First-principles data

DFT-HSE06 gives CuSc3O6 in P-1, #2 (lattice parameters set to Gd3CuO6 values) a theoretical band gap of 1.99 eV.

r²SCAN+SOC gives Nb2Si in P-62m, #189 a volume of 16.5 Å³/atom.

DFT (LDA) predicts that HgSnSe2 in R3m, #160 has a lowest optical phonon at the zone centre (negative if imaginary) of 26.99 cm⁻¹.

DFT-r2SCAN gives In3Sc6PN2 in C2/m, #12 a volume of 18.7 Å³/atom.

r²SCAN+SOC predicts that Cu2AgRh in Pmm2, #25 has a density of states within about 0.2 eV of the Fermi level of 0.736 states/eV per atom and a mean Fermi velocity of 3.481 10⁵ m/s.

DFT-PBEsol predicts that MoS3 (molybdenum trisulfide) in Imma, #74 ((001) in-plane biaxial strain of +2%) has a volume of 18.8 Å³/atom.

DFT-r2SCAN predicts that VNbC2 in Pmm2 has an energy of formation of -0.16 eV/atom.

r²SCAN+rVV10 gives SnPtRuSc in I-4m2, #119 a volume of 16.7 Å³/atom.

PET-OMat-S (machine-learned potential) gives L12 Co3Nb a volume of 12.1 Å³/atom.

DFT-r2SCAN gives GaNi2Co in P4/mmm, #123 a density of 9.017 g/cm³, a mean distance to the nearest neighbour of 2.506 Å, a lattice constant a of 3.609 Å, a lattice constant c of 3.478 Å and a mean distance from the Co site to its 12 nearest neighbours of 2.522 Å.

DFT-HSE06 gives β-beryllium oxide (uniaxial [001] strain of +1%) a theoretical band gap of 9.03 eV. When unstrained BeO (wurtzite, P63mc) is measured, the band gap is 10.6 eV.

DFT-PBEsol gives ordered Zn2BiI0.5Br0.5 in I-4, #82 a volume of 30.4 Å³/atom.

M06 predicts that VAu3S2Te2 in Cmm2, #35 has a theoretical band gap of 1.67 eV.

HSE12 gives Cu2InAlTe4 in I-4 a mean electron mass of 0.14 m_e.

DFT-r2SCAN gives AuAg4Sn in C2/m (remark: without LO-TO splitting) a top optical phonon of 143 cm-1.

DFT-r2SCAN gives Mg5ZnO6 in P4/mmm (+1% biaxial strain in the (001) plane) a volume of 9.5 Å³/atom.

DFT-HSE06 predicts that YSO in Cmce, #64 has an energy of formation of -2.80 eV/atom.

DFT-HSE06 gives ordered CdS0.2Se0.2Te0.6 in R3m, #160 a volume of 32.0 Å³/atom.

PET-MAD-S 1.6 (machine-learned potential) predicts that MgZrIrAl in F-43m has a longitudinal speed of sound in a polycrystal of 5.056 km/s, a transverse speed of sound in a polycrystal of 2.677 km/s and an elastic Debye temperature of 348.0 K.

DFT-PBEsol predicts that CoCd4 in I4/m, #87 (remark: without LO-TO splitting) has a top optical phonon of 204 cm-1.

GW (G0W0@r²SCAN) predicts that Cs4HgP2 in R-3m has a theoretical smallest direct gap of 1.887 eV.

PET-MAD-S 1.6 (machine-learned potential) predicts that InPbN in P4/nmm, #129 (remark: without LO-TO splitting) has a top optical phonon of 514 cm-1.

PBEsol+U gives LiNbO3-type zinc metatitanate (uniaxial [0001] strain of -4.5%) a theoretical band gap of 3.42 eV. Experiment gives unstrained ZnTiO3 (R-3) a band gap of 3.1 eV.

HSE12s predicts that HfTe in P-6m2 (at 2 GPa) has a volume of 22.8 Å³/atom.